First-principles data

PBEsol run on AlWMo in I4mm, tetragonal finished: cell volume per atom = 15 Å³/atom
PET-MAD-S 1.6 (machine-learned potential) run on ScYN2 in P4/mmm, tetragonal, uniaxially strained by -0.8% along [110] finished: cell volume per atom = 13 Å³/atom
PBE run on ScInAl2N4 in P3m1 finished: cell volume per atom = 13 Å³/atom
PET-MAD-S 1.6 (machine-learned potential) run on NbV2CN2 in Pm, monoclinic finished: cell volume per atom = 10 Å³/atom
r2SCAN run on NbSiC2 in P63mc finished: cell volume per atom = 12 Å³/atom
r2SCAN run on HgCdTe2 in P-4m2, tetragonal finished: cell volume per atom = 35 Å³/atom
PBE run on SnHfSe4 in P-4m2, tetragonal finished: cell volume per atom = 26 Å³/atom
PBE run on lithium monoboride in P6_3/mmc, hexagonal finished: cell volume per atom = 11 Å³/atom
PBEsol run on YGe2NbO8 in I-4, tetragonal, uniaxially strained by +2% along [100] finished: cell volume per atom = 11 Å³/atom
PBEsol run on NbIr3 in Pm-3m, at 7.5 GPa finished: cell volume per atom = 14 Å³/atom; vs lab value: NbIr3 (Pm-3m) at ambient pressure: volume = 14.75 Å³/atom (diffraction)
SevenNet-l3i5 (machine-learned potential) run on KScAg4O4 in I-4m2, at 5 GPa finished: cell volume per atom = 15 Å³/atom
PET-OMat-S (machine-learned potential) run on Ni3Co3FePt in P4mm, tetragonal, (001) plane strained biaxially by -1.5% finished: cell volume per atom = 11 Å³/atom
PBE run on In2Ni9Au in Cmmm, orthorhombic, at p = 6 GPa finished: cell volume per atom = 13 Å³/atom
RPBE run on InGaPBi in P3m1, trigonal finished: cell volume per atom = 31 Å³/atom
LDA run on rhombohedral potassium metaniobate, (0001) plane strained biaxially by +2% finished: cell volume per atom = 13 Å³/atom; vs lab value: unstrained KNbO3 (P4mm): volume = 12.98 Å³/atom (diffraction)
GFN1-xTB (tight binding) run on rutile titanium(IV) oxide in P4_2/mnm, tetragonal, (001) plane strained biaxially by -0.75% finished: cell volume per atom = 9 Å³/atom; vs lab value: unstrained TiO2 (P42/mnm): volume = 10.40 Å³/atom (diffraction)
r2SCAN run on ZnPbSTe in P4/mmm, tetragonal, at p = 1 GPa finished: cell volume per atom = 25 Å³/atom
LDA run on InSbSe2 in I4/mcm finished: cell volume per atom = 25 Å³/atom
PBE+D3(BJ) run on NbMoS4 in P-3m1, -1.6% biaxial strain in the (0001) plane finished: cell volume per atom = 17 Å³/atom
PET-OMAD-S (machine-learned potential) run on Al2In2PSbAs2 in C2, monoclinic finished: cell volume per atom = 26 Å³/atom
PBE run on cubic perovskite silver tantalate finished: cell volume per atom = 13 Å³/atom; vs lab value: AgTaO3 (R3c): volume = 12.10 Å³/atom (diffraction)
SevenNet-0 (machine-learned potential) run on LaCsCl4 in R-3m, rhombohedral, at p = 6 GPa finished: cell volume per atom = 29 Å³/atom
PBE+U run on CoInBa3O6 in R-3c, rhombohedral finished: cell volume per atom = 16 Å³/atom
r2SCAN+rVV10 run on PtTe in R-3m finished: cell volume per atom = 23 Å³/atom; vs lab value: volume = 22.65 Å³/atom (diffraction)